First-principles data

Calculations on HfS3 [P21/m] (-4.5% uniaxial strain along [010]) with r²SCAN+D3(BJ) yield a theoretical band gap of 0.9 eV. In experiments on unstrained HfS3 (ZrSe3 type, P21/m), the optical gap is 2.8 eV (optical absorption).
With PBEsol, we obtain for SnAlCuSe<sub>4</sub> [I-4] (+2% biaxial strain parallel to (001)) a theoretical band gap of 0.5 eV. Experiment gives unstrained SnAlCuSe4 (tetragonal) a band gap of 1.9 eV.
Calculations on Fr2AgGaF6 [Fm-3m] (-0.75% biaxial strain in the (111) plane) with HSE03 yield a theoretical band gap of 4.6 eV.
Calculations on strontium thioaluminate [I422] with SG4 yield a theoretical band gap of 3.7 eV.
Calculations on Cd<sub>2</sub>ZnSTe<sub>2</sub> [P3m1] with HSE06 yield a theoretical band gap of 0.8 eV.
Calculations on trimolybdenum phosphide [Pm-3n] with HSE06 yield a theoretical band gap of 0.0 eV. As measured, Mo3P (I-42m) has a band gap of 0 eV (a metal, no gap).
Calculations on GeSc<sub>2</sub>Te<sub>4</sub> [R-3m] (+0.5% biaxial strain parallel to (0001)) with HSE06 yield a theoretical band gap of 1.3 eV.
Calculations on ordered Sn<sub>0.5</sub>Si<sub>0.5</sub>O<sub>2</sub> [C222<sub>1</sub>] with HSE06 yield a theoretical band gap of 5.1 eV.
Calculations on Sr2Ca2SbBiO [I4mm] (-1% uniaxial strain along [001]) with WC yield a theoretical band gap of 0.8 eV.
With PBE0, we obtain for Ba3V2O8 [R-3m] (+1.5% uniaxial strain along [1-100]) a theoretical band gap of 6.1 eV. In experiments on unstrained Ba3V2O8 (R-3m), the band gap is 3.8 eV (powder, diffuse reflectance).
With LDA, we obtain for AlCd<sub>3</sub>ScO<sub>6</sub> [R3m] a theoretical band gap of 0.7 eV.
With HSE12s, we obtain for Al<sub>2</sub>AgBa [R-3m] a theoretical band gap of 0.0 eV.
Calculations on Zr<sub>3</sub>Hf<sub>2</sub>N<sub>4</sub> [P-3m1] with OFR2 yield a theoretical band gap of 0.0 eV.
Calculations on In3Al2GaP5Bi [Cm] with HSEsol yield a theoretical band gap of 0.7 eV.
With sX-LDA, we obtain for ordered HgS<sub>0.25</sub>Te<sub>0.75</sub> [Cm] a theoretical band gap of 0.0 eV.
Calculations on Rh2PtCuAl4 [R-3m] with r2SCAN yield a theoretical band gap of 0.0 eV.
Calculations on cubic antiperovskite Sr<sub>3</sub>NSb (-3% biaxial strain parallel to (001)) with HSE12s yield a theoretical band gap of 0.7 eV. In experiments on unstrained Sr3NSb (Pm-3m), the band gap is 1.15 eV (powder, diffuse reflectance).
With HSE06, we obtain for Ga<sub>3</sub>TlTe<sub>4</sub>S<sub>4</sub> [P1] a theoretical band gap of 0.8 eV.
Calculations on Cu3Ni [Pmm2] (on the lattice of Cu3Al) with MS-PBEl yield a theoretical band gap of 0.0 eV. Experiment gives unstrained Cu0.75Ni0.25 (alloy, Fm-3m) a band gap of 0 eV (metallic, no gap).
Calculations on Al<sub>2</sub>TeSe<sub>4</sub> [I4/m] (-3% strain applied along the [110] axis) with SOGGA (remark: doubtful: the k-points may have missed a band edge, or a crossing of bands) yield a theoretical band gap of 1.4 eV.
Calculations on GaAl3N2P2 [Pm] (+4.5% uniaxial strain along [001], other dimensions held) with GW (G₀W₀@HSE06) yield a theoretical band gap of 1.8 eV.
Calculations on ordered Sc<sub>0.75</sub>Al<sub>0.25</sub>N [R-3m] with HSE06 yield a theoretical band gap of 1.3 eV.
Calculations on Sn<sub>2</sub>Pt<sub>5</sub> [P4/mmm] with HSE06 yield a theoretical band gap of 0.0 eV.
With HISS, we obtain for HfVTa4Nb4 [P-1] a theoretical band gap of 0.0 eV.
With r²SCAN+D3(BJ), we obtain for Te<sub>4</sub>Sb<sub>3</sub>AsI<sub>4</sub> [Cm] a theoretical band gap of 1.1 eV.
Calculations on NbWSi<sub>4</sub> [P4/nmm] with HSE06 yield a theoretical band gap of 0.0 eV.
Calculations on Fe6BSi2 [P-62m] with HSE06 yield a theoretical band gap of 0.0 eV.
With WC, we obtain for CsRbLiAlH6 [P3m1] a theoretical band gap of 2.4 eV.
With GW (G₀W₀@r²SCAN), we obtain for Ga2Al3N5 [R3m] a theoretical band gap of 4.4 eV. In experiments on Ga2Al3N5 (alloy, P63mc), the band gap is 5.0 eV (film, 10 K, band-edge photoluminescence peak).
Calculations on CoTaO₃ [R3̄] (keeping the CoVO₃ lattice) with PBEsol yield a theoretical band gap of 0.0 eV.
With SOGGA11, we obtain for CsIrSe₂ [P6₃/mmc] (keeping the CsIrS₂ lattice) a theoretical band gap of 1.0 eV.
With evGW0@PBEsol, we obtain for Pb<sub>2</sub>ClF<sub>5</sub> [I4mm] a theoretical band gap of 3.9 eV.